Computed values

## Al5P2As3 (R3m), -1% biaxial strain in the (0001) plane
r2SCAN meta-GGA results
mean electron effective mass: 0.32 electron masses

## GaSb (R-3m), at 2 GPa
PBEsol+D3(BJ) results
density of states within about 0.2 eV of the Fermi level: 0.481 states/eV per atom
mean Fermi velocity: 13.98 10⁵ m/s

## Nb5Ni4Cu4 (I4/m)
DFT (PBE) results
largest spin moment on one atom: 0.000 μB

## NbWO5 (I4mm), at 4.5 GPa
DFT (PBEsol) results
lattice constant a: 5.227 Å
lattice constant c: 9.086 Å
density: 4.773 g/cm³
mean distance to the nearest neighbour: 1.857 Å
shortest distance from Nb to its first shell of neighbours: 1.874 Å
longest distance from Nb to its first shell of neighbours: 1.921 Å

## lithium aluminum telluride (R3m)
GW (G0W0@PBE) results
computed smallest direct gap: 1.590 eV

## As (Pm-3m)
DFT (PBE) results
density of states within about 0.2 eV of the Fermi level: 0.438 states/eV per atom
mean Fermi velocity: 15.76 10⁵ m/s
shear modulus (Hill average): 39.50 GPa
Young's modulus (Hill average): 101.8 GPa
elastic constant C11: 182.7 GPa
elastic constant C12: 29.12 GPa
lab value: As (R-3m): Young's modulus = 39 GPa

## cubic perovskite lithium barium fluoride
HSE06@PBE results
computed smallest direct gap: 8.789 eV
lab value: band gap = 9.8 eV

## W2S3Se (P3m1)
optB88-vdW results
remark: doubtful
density of states within about 0.2 eV of the Fermi level: 0.349 states/eV per atom

## lithium aluminum disulfide (P3m1), -1.5% biaxial strain in the (0001) plane
WC results
volume: 19.3 Å³ per atom

## Ga2SiTe (P3m1), +2% biaxial strain in the (0001) plane, other dimensions held
PBE+D3(BJ) results
remark: without LO-TO splitting
highest zone-center phonon frequency: 354 cm⁻¹

## Li2AuBi (F-43m)
PBE+D3(BJ) results
density of states within about 0.2 eV of the Fermi level: 0.120 states/eV per atom

## kesterite-type CZTS
HSE06 hybrid DFT results
computed band gap: 1.35 eV

## manganese selenate (Pnma)
r2SCAN+rVV10 results
remark: not the ground state
computed band gap: 0.60 eV

## MgScGaO4 (R3m), +1.6% biaxial strain in the (0001) plane, other dimensions held
DFT-LDA results
mean electron effective mass: 0.40 electron masses

## MnFe2Ni9 (P-3m1), +3% uniaxial strain along [11-20], other dimensions held
DFT (PBEsol) results
mean distance to the nearest neighbour: 2.467 Å
shortest distance from Ni to its first shell of neighbours: 2.457 Å
longest distance from Ni to its first shell of neighbours: 2.565 Å

## AgGaTe2 (I-42d)
r2SCAN meta-GGA results
formation energy: -0.34 eV per atom
lab value: formation enthalpy = -119.6 kJ/mol (298 K, EMF)

## Co2Mn5VO12 (C2/m)
PBE+U results
lattice constant a: 10.45 Å
lattice constant b: 7.292 Å
lattice constant c: 7.417 Å
β of the conventional cell: 133.9 °

## TaTiN (P4/nmm), -0.5% biaxial strain in the (100) plane
r2SCAN meta-GGA results
density of states within about 0.2 eV of the Fermi level: 0.798 states/eV per atom
energy relative to the unstrained cell: 0.692 meV/atom
mean in-plane stress, positive in tension: -1.747 GPa

## silica (C2/c)
DFT-LDA results
remark: doubtful: it relaxed to a cell whose proportions differ from the given one's by over 8%
volume: 12.2 Å³ per atom
lab value: volume = 17.22 Å³/atom (diffraction)

## Ba2HfO4 (I4/mmm), at 4 GPa
GLLB-SC results
computed band gap: 6.37 eV

## Cd2SeTe (C2/m)
DFT-LDA results
density of states within about 0.2 eV of the Fermi level: 0.250 states/eV per atom

## HgSTe4 (Pmmn)
DFT (PBE) results
remark: doubtful
density of states within about 0.4 eV of the Fermi level: 0.593 states/eV per atom

## MoRu (P4/mmm), on the lattice of MoCu
PET-OMAD-S (machine-learned potential) results
remark: without LO-TO splitting
highest zone-center phonon frequency: 271 cm⁻¹

## Zr6Al2CO (C2/m)
SevenNet-0 (machine-learned potential) results
shear modulus (Hill average): 44.71 GPa
Young's modulus (Hill average): 120.7 GPa

## Mo2S3Se (P3m1), +3% uniaxial strain along [1-100], other dimensions held
PBE+D3(BJ) results
computed band gap: 0.53 eV
lab value: Mo2S3Se (alloy, P63/mmc): optical gap = 1.79 eV (1 layer, photoluminescence)

## SrFeOS (Pmmm)
PET-OMat-S (machine-learned potential) results
remark: doubtful: it relaxed to a cell whose proportions differ from the given one's by over 8%
volume: 20.2 Å³ per atom

## MnRhPd4 (Pnma)
DFT (PBE) results
net magnetic moment: 0.00 μB per atom

## tausonite (strontium titanate), -3% biaxial strain in the (111) plane
PBE0 results
computed band gap: 3.98 eV
lab value: unstrained SrTiO3 (perovskite, Pm-3m): band gap = 3.25 eV (indirect)

## tantalum pentoxide (Cm)
r2SCAN meta-GGA results
volume: 12.9 Å³ per atom
lab value: Ta2O5 (Pmmm): volume = 12.73 Å³/atom (diffraction)

## Hf2Cd (I4/mmm)
r2SCAN meta-GGA results
remark: without LO-TO splitting
highest zone-center phonon frequency: 142 cm⁻¹

## CoPtSi2 (Pmc21)
DFT (PBEsol) results
longest distance from Co to its first shell of neighbours: 2.838 Å

## Sn2S3Se (Ima2), -1% biaxial strain in the (001) plane
PBE+D3 results
mean electron effective mass: 0.36 electron masses